Task: estimate the MACE-MPA-0 (machine-learned potential) result for ZnCd$_{4}$S$_{2}$Te$_{3}$ [R3m].
Answer: atomic volume 31.0 Å^3/atom

Q: What does SevenNet-0 (machine-learned potential) give for Cu2MnZrS4 [Fmm2]?
A: The atomic volume is 20.5 Å^3/atom.

Q: What does PET-OMat-S (machine-learned potential) give for GaB [R3m] (remark: doubtful: it relaxed to a cell whose proportions differ from the given one's by over 8%)?
A: The atomic volume is 12.9 Å^3/atom.

Q: What does MACE-MPA-0 (machine-learned potential) give for BaSrZrNbO$_{6}$ [F$\bar{4}$3m]?
A: The atomic volume is 14.5 Å^3/atom.

Q: What does GGA-PBEsol give for GaB$_{2}$N$_{2}$P [I$\bar{4}$m2] (under 6 GPa pressure)?
A: The atomic volume is 9.3 Å^3/atom.

Task: estimate the PET-OMat-S (machine-learned potential) result for In$_{3}$AlN$_{2}$As$_{2}$ [Cm].
Answer: atomic volume 22.2 Å^3/atom

Q: What does r²SCAN give for CaNiPdSi$_{2}$ [I$\bar{4}$m2]?
A: The atomic volume is 16.3 Å^3/atom.

Q: What does HSE give for InAl$_{4}$PSb$_{4}$ [I$\bar{4}$]?
A: The atomic volume is 28.2 Å^3/atom.

Task: estimate the PET-OMAD-S (machine-learned potential) result for AuIn2 [Fm-3m] (+1.6% uniaxial strain along [111]).
Answer: atomic volume 23.4 Å^3/atom
Experimentally, unstrained AuIn2 (Fm-3m) has a volume of 22.91 Å³/atom (diffraction).

Task: estimate the MACE-MPA-0 (machine-learned potential) result for ScGa$_{2}$AlN$_{4}$ [P$\bar{4}$m2].
Answer: atomic volume 12.1 Å^3/atom

Q: What does optPBE-vdW give for B$_{5}$PAs$_{2}$Sb$_{2}$ [Imm2]?
A: The atomic volume is 15.4 Å^3/atom.

Task: estimate the GGA-PBEsol result for Na4Li2PSb [Amm2].
Answer: atomic volume 23.6 Å^3/atom